Simulation summary

When ordered Mg₀.₇₅Zn₀.₂₅O in C2/m is calculated with GW (G0W0@PBE), the calculated band gap is 5.5 eV.
We ran rev-vdW-DF2 on SnSSe in P6₃mc (with the lattice vectors of WSSe) and found that its calculated band gap is 0.0 eV. Experiment gives SnSSe (alloy, P-3m1) a band gap of 1.59 eV (nanostructure, diffuse reflectance).
We ran HSE06@PBE on a sheet of CdSe and found that its calculated band gap is 1.0 eV.
When cubic LaAlO3 in Pm-3m is calculated with HSE06@PBE, the calculated band gap is 5.2 eV. Experimentally, LaAlO3 (R-3c) has a band gap of 5.6 eV (single crystal, optical measurement).
We ran HSE06@PBE on Pb2ZnF6 in I4/mmm and found that its calculated band gap is 5.8 eV.
We ran PW91 on PbCdS₂ in R3m (P = 4 GPa) and found that its calculated band gap is 1.0 eV.
We ran GGA-PBEsol on AgPt in P3m1 and found that its calculated band gap is 0.0 eV.
We ran GGA-PBE on Pt4Zn3Ga3 in P2/m (+2.4% biaxial strain in the (001) plane) and found that its calculated band gap is 0.0 eV.
When h-boron nitride (+1.5% (0001) biaxial strain, out-of-plane dimension fixed) is calculated with HSE06@PBE, the calculated band gap is 4.7 eV. In experiments on unstrained BN (hexagonal, P63/mmc), the band gap is 6.0 eV (direct).
When InGaAlP₃ in P3m1 is calculated with GW (G0W0@PBE), the calculated band gap is 1.9 eV.
We ran HSE on LiSbTe₂ in C2 and found that its calculated band gap is 0.5 eV.
When wurtzite indium arsenide in P6₃mc (biaxially strained by +1.2% in the (112̄0) plane) is calculated with LDA, the calculated band gap is 0.0 eV. As measured, InAs (wurtzite, P63mc) has a band gap of 0.48 eV (nanostructure, 10 K, polarized photocurrent spectroscopy).
We ran HSE06@PBE on a freestanding sheet of GaTe (gallium telluride) (strained +6% along both in-plane axes) and found that its calculated band gap is 1.3 eV.
When β-NiMn (+3% shear deformation between [001] and [110]) is calculated with LDA, the calculated band gap is 0.0 eV. Experiment gives unstrained NiMn (L1_0, P4/mmm) a band gap of 0 eV (a metal, no gap).
When ordered In₀.₅Ga₀.₅P₀.₅As₀.₅ in P4̄m2 (biaxially strained by -1.2% in the (110) plane) is calculated with GGA-PBEsol, the calculated band gap is 0.4 eV.
When AgBiV₄O₁₂ in P1̄ (ε_[010] = +1.5%, uniaxial) is calculated with GGA-PBE, the calculated band gap is 1.5 eV.
We ran optB88-vdW on rock-salt yttrium monoselenide in Fm3̄m and found that its calculated band gap is 0.0 eV. When YSe (Fm-3m) is measured, the band gap is 0 eV (a metal, no gap).
When HfSi5N8 in I-4 is calculated with HSE, the calculated band gap is 4.7 eV.
When ordered In₀.₅Ga₀.₅P₀.₅Sb₀.₅ in P3m1 (biaxially strained by +2.4% in the (0001) plane) is calculated with rSCAN, the calculated band gap is 0.0 eV.
When Ga₂AlSb₃ in C2/m (biaxially strained by -2% in the (001) plane) is calculated with GGA-PBEsol, the calculated band gap is 0.0 eV.
We ran LDA on LiScS₂ in P3m1 (with the lattice vectors of LiGaS₂) and found that its calculated band gap is 1.6 eV.
When a sheet of MoTe2 is calculated with HSE06@PBE, the calculated band gap is 1.7 eV.
When wurtzite cadmium telluride is calculated with HSE, the calculated band gap is 1.4 eV. Experimentally, CdTe (P63mc) has a band gap of 1.47 eV (film, UV-Vis absorption).
We ran GGA-PBE on WNbS₃Se in P3m1 and found that its calculated band gap is 0.0 eV.